Benchmark for Li2AgSb (F-43m)

Lattice constant a. Calculations give 6.602 Å with DFT (r2SCAN) and 6.545 Å with DFT-PBEsol. In the lab it is 6.583 Å (diffraction).

Volume. Calculations give 17.83 Å³/atom with r2SCAN+rVV10, 18.09 Å³/atom with hybrid DFT (HSE06), 18.13 Å³/atom with MACE-MPA-0 (machine-learned potential), 18.09 Å³/atom with DFT (r2SCAN), 17.09 Å³/atom with DFT (LDA), 17.53 Å³/atom with DFT-PBEsol, 18.46 Å³/atom with PET-OMat-S (machine-learned potential), 17.67 Å³/atom with AFQMC on the volume (with the RPA's size correction), 18.41 Å³/atom with DFT-PBE, 17.56 Å³/atom with PET-OMAD-S (machine-learned potential), 18.1 Å³/atom with PET-MAD-S 1.6 (machine-learned potential) and 17.75 Å³/atom with r2SCAN+D4. Measurements give 17.83 Å³/atom (diffraction).